{"formula": "Pt₄Ir₅B", "sg": "No. 160", "xc": "DFT-r2SCAN", "formation enthalpy [eV per atom]": -0.02}
{"formula": "Cs2GeI4", "sg": "Cmcm", "xc": "PBE, averaged at 300 K", "average hole effective mass [m0]": 0.43}
{"formula": "La₂CaGeCl₄", "sg": "No. 166", "xc": "derived from G0W0 from r2SCAN", "quasi-particle gap from single-shot GW [eV]": 0.70}
{"formula": "W₂BaTeO₉", "sg": "No. 4", "xc": "DFT-r2SCAN", "volume [Å^3/atom]": 14.1, "expt.": "volume = 13.97 Å³/atom (293 K, diffraction)"}
{"formula": "TlNaO", "sg": "No. 62", "xc": "DFT-r2SCAN", "ρ [g/cm3]": 7.16, "energy relative to competing phases [meV/atom]": 28, "crystal binding energy relative to isolated atoms [eV per atom]": 3.05}
{"formula": "ScCuSb2", "sg": "P4/nmm", "xc": "r2SCAN+rVV10", "ρ [g/cm3]": 7.07, "crystal binding energy relative to isolated atoms [eV per atom]": 4.01, "Fermi-level density of states [per eV per atom]": 0.324}
{"formula": "Pt2CdBi", "sg": "P-6m2", "xc": "anisotropic Eliashberg theory in PBEsol", "anisotropic Eliashberg Tc [K]": 0.0}
{"formula": "Ca₇F₁₂", "sg": "No. 2", "xc": "r2SCAN+rVV10", "magnetic moment [μB per atom]": 0.00}
{"formula": "LiAsSe2", "sg": "Cc", "xc": "DFT-HSE06", "computed direct band gap [eV]": 1.35, "expt.": "band gap = 1.11 eV (powder)"}
{"formula": "La2Al2Br", "sg": "P63/mmc", "xc": "DFT-PBEsol", "volume [Å^3/atom]": 26.9}
{"formula": "vanadium pentoxide", "sg": "No. 129", "xc": "r2SCAN+rVV10", "minimum optical vibrational frequency [cm-1]": -81, "highest zone-centre vibrational frequency including the LO shift [cm-1]": 1067}
{"formula": "Sn₂Sb₂Te₃Se₂", "sg": "No. 164", "xc": "r2SCAN+rVV10", "volume [Å^3/atom]": 30.0}
{"formula": "CuLi₅N₂", "sg": "No. 47", "xc": "DFT-r2SCAN", "formation enthalpy [eV per atom]": -0.39}
{"formula": "Pt2ZrIn", "sg": "Fm-3m", "xc": "r2SCAN, harmonic", "lowest zone-centre optical mode frequency calculated with r2SCAN (negative if imaginary) [cm-1]": 35, "highest zone-centre mode frequency from r²SCAN, neglecting LO–TO splitting [cm-1]": 164, "r2SCAN frequency of the softest cell-doubling mode (imaginary shown as negative) [cm-1]": -33, "frequency of the strongest phonon instability calculated with r2SCAN (imaginary shown as negative, 0 if no mode is unstable) [cm-1]": -38, "highest lattice vibrational frequency from the r2SCAN meta-GGA [cm-1]": 194}
{"formula": "SrI2F", "sg": "P4/nmm", "xc": "rev-vdW-DF2", "volume [Å^3/atom]": 31.7}
{"formula": "IrTc", "sg": "No. 51", "xc": "DFT-r2SCAN", "magnetic moment [μB per atom]": 0.00}
{"formula": "Y3AsS2", "sg": "P-3m1", "xc": "DFT-PBEsol", "formation enthalpy [eV per atom]": -1.98}
{"formula": "CuBaP", "sg": "No. 187", "xc": "r2SCAN+rVV10", "formation enthalpy [eV per atom]": -0.90}
{"formula": "GaAlI2Cl2", "sg": "C2", "xc": "r2SCAN+D4", "volume [Å^3/atom]": 34.0}
{"formula": "ZnNiAs", "sg": "No. 216", "xc": "DFT-r2SCAN", "ρ [g/cm3]": 7.47, "energy relative to competing phases [meV/atom]": 2, "crystal binding energy relative to isolated atoms [eV per atom]": 3.25, "Fermi-level density of states [per eV per atom]": 0.45}
{"formula": "ThRuBe", "sg": "P-6m2", "xc": "DFT-PBEsol", "phonon-limited resistivity along the most conductive direction at 300 K [μΩ cm]": 111.57, "ratio of the resistivity along the least conductive direction to that along the most conductive": 1.28, "square-wire resistivity ρ (w = 8 nm, T = 300 K) [μΩ cm]": 153.4}
{"formula": "CuYO₃", "sg": "No. 194", "xc": "DFT-r2SCAN", "magnetic moment [μB per atom]": 0.00}
{"formula": "InMgLi", "sg": "No. 156", "xc": "DFT-r2SCAN", "energy relative to competing phases [meV/atom]": 44, "Fermi-level density of states [per eV per atom]": 0.25}
{"formula": "monoclinic silver carbonate", "xc": "DFT-HSE06", "formation enthalpy [eV per atom]": -0.79, "expt.": "formation enthalpy = -506.14 kJ/mol (298 K)"}